Task: estimate the PBE result for CsCl-type YZn.
Answer: elastic modulus C44 41.85 GPa, ν (Hill average) 0.270, longitudinal wave speed cL in a polycrystal 4.298 km s⁻¹, S-wave velocity of the polycrystalline material 2.412 km s⁻¹ and θD from elastic constants 280.7 K
Experiment gives YZn (Pm-3m) a C44 of 47.3 GPa (single crystal, single-crystal measurement) and a Debye temperature of 306.8 K (single crystal, from elastic constants, single-crystal elastic constants).

Q: What does PBE+rVV10L give for ordered In0.5Ga0.5S (P-6m2) (-1% biaxial strain parallel to (0001))?
A: The harmonic mean of the directional hole effective masses is 0.377 m_0.

Task: estimate the r2SCAN result for PbY2Ta2O9 (I4/mmm) (at 4 GPa).
Answer: mean atomic volume 13 Å3/atom

Task: estimate the MS2 result for ordered InSb0.5As0.5 (Cm) (R3m-type ordering).
Answer: energy relative to the Cm ordering 12.52 meV per atom

Task: estimate the PBE result for ZnPbPAs (I2_12_12_1).
Answer: mean atomic volume 26 Å3/atom

Q: What does PBE give for In2GaAlSb4 (Pm)?
A: The ΔEf is -0.1 eV per atom.

Q: What does PBEsol give for intermetallic AuCu2 (I4/mmm) (-1% uniaxial strain parallel to [110])?
A: The mean atomic volume is 13 Å3/atom.

Q: What does PET-OMAD-S (machine-learned potential) give for Nb3ReS4Se4 (P3m1) (remark: doubtful: it includes the strain energy of another functional's geometry)?
A: The ΔEf is -0.8 eV per atom.